Computed values

MoNiAs (P-62m) by PBE → K0 207 GPa
SFMO (I4/mmm) by r2SCAN+U (remark: the magnetic order is undecided) → magnetization M 0.40 Bohr magnetons per atom; vs expt.: net moment = 0.38 μB/atom (give or take 0.1, with Fe on 4.7% of the Mo sites, at 5 K, by SQUID magnetometry, on a polycrystal)
FeOsO4 (P2/c) by r2SCAN+U → formation energy from the elements -1.41 eV atom⁻¹
double perovskite Ba2ScNbO6, compare: mixture by LDA against the same mixture → energy above the competing phase assemblage in the local-density approximation -89 meV per atom
Sc2MnGe2 (P4/mbm) by PBE → theoretical density 5.41 g/cm^3, cohesive energy Ec 4.55 eV atom⁻¹, total density of states (TDOS) at EF 0.73 per eV per atom
calcium ferrite (P-6) by r2SCAN+U → theoretical density 4.74 g/cm^3, ΔE vs. competing phases 60 meV per atom; vs expt.: CaFe2O4 (Pnma): density = 4.68 g/cm³
trirutile LiTaWO6 by HSE06 → theoretical energy gap 4.45 eV
Sc4N2S3 (Pnnm) by DD-RSH-CAM → theoretical energy gap 2.43 eV
VTcCl6 (P312) by r2SCAN+U → theoretical density 3.05 g/cm^3, ΔE vs. competing phases -40 meV per atom
silver aluminum selenide (R-3m) by r2SCAN → magnetization M 0.00 Bohr magnetons per atom
barium bromoiodide (P-62m) by r2SCAN+rVV10 → theoretical energy gap 3.78 eV; vs expt.: BaIBr (Pnma): optical gap = 5.3 eV (78 K)
Pd3O2(P2O7) (C2/m) by r2SCAN (remark: the magnetic order is undecided) → maximum local magnetic moment 0.22 μB, μ_0M_s 0.00 T, modulus of the electron spin polarization P(EF) 42 %, energy by which FM order is favored over the best competing order 3.3 meV per magnetic atom
CsRb2P (Fm-3m) by r2SCAN+rVV10 → theoretical density 3.87 g/cm^3, ΔE vs. competing phases 0 meV per atom, cohesive energy Ec 1.81 eV atom⁻¹
NaGd3N2F4 (P-3m1) by PBE → formation energy from the elements -2.65 eV atom⁻¹
Sc2Pd2Pb (P4/mbm) by r2SCAN → theoretical energy gap 0.00 eV
Li3Cr4O8 (R-3m) by r2SCAN+U → formation energy from the elements -2.31 eV atom⁻¹
Eu3Mg2P2Br4 (P-3m1) by r2SCAN+rVV10 (remark: the magnetic order is undecided) → maximum local magnetic moment 6.88 μB, μ_0M_s 0.77 T, energy by which FM order is favored over the best competing order 0.0 meV per magnetic atom
Cs2LiCoCl6 (P-3m1) by r2SCAN+rVV10 → theoretical density 3.56 g/cm^3, ΔE vs. competing phases -23 meV per atom, cohesive energy Ec 3.41 eV atom⁻¹
Cs3Ag2O4 (Cmcm), compare: mixture by PBEsol → volume calculated with the PBEsol functional 22.23 A^3/atom, E_form at the PBEsol level -0.836 eV atom⁻¹, maximum local magnetic moment (PBEsol) 0.32 μB
BaFeO3 (R3m) by r2SCAN → formation energy from the elements -2.25 eV atom⁻¹
Co3Pd (P63/mmc) by r2SCAN → theoretical density 9.88 g/cm^3, cohesive energy Ec 4.56 eV atom⁻¹, total density of states (TDOS) at EF 0.447 per eV per atom
TiSnS3 (Pnma) by r2SCAN+rVV10 → magnetization M 0.00 Bohr magnetons per atom
TaTc2Al (Fm-3m) by r2SCAN → mean atomic volume 15.0 A^3/atom
Li5CuBi2 (I-42d) by r2SCAN+rVV10 → magnetization M 0.00 Bohr magnetons per atom
CsMnHfAsS2 (Cmcm) by r2SCAN+rVV10 → maximum local magnetic moment 3.68 μB, μ_0M_s 0.00 T, energy by which FM order is favored over the best competing order -184.4 meV per magnetic atom
SrPbLu2O6 (R3) by r2SCAN → theoretical density 8.51 g/cm^3, ΔE vs. competing phases 46 meV per atom, cohesive energy Ec 5.88 eV atom⁻¹
MnPtO3 (Imm2) by r2SCAN → magnetization M 0.00 Bohr magnetons per atom
molybdenum trioxide (P21/m) by r2SCAN+rVV10 → formation energy from the elements -2.03 eV atom⁻¹; vs expt.: MoO3 (orthorhombic MoO3 type, Pnma): formation enthalpy = -180.3 kcal/mol (298 K)
β-yttrium disilicate by PBE → mean atomic volume 13.3 A^3/atom; vs expt.: volume = 12.91 Å³/atom (100 K, diffraction)
SrCoN (Cmcm), double counting: following, kelvin: 600 by PBEsol+DMFT at 600 K, paramagnetic → DMFT gap in the paramagnetic phase 0.0 eV, largest PM-state long-lived site magnetic moment along one axis calculated with DMFT 1.3 μB, maximum instantaneous local moment along a single axis (DMFT) 1.78 μB
MnMo2O7 (P42/m) by PBE → maximum local magnetic moment 3.73 μB, μ_0M_s 0.00 T, energy by which FM order is favored over the best competing order -28 meV per magnetic atom
RbAgBi2Se4 (Cmc21) by HSE06 → theoretical min. direct gap 1.20 eV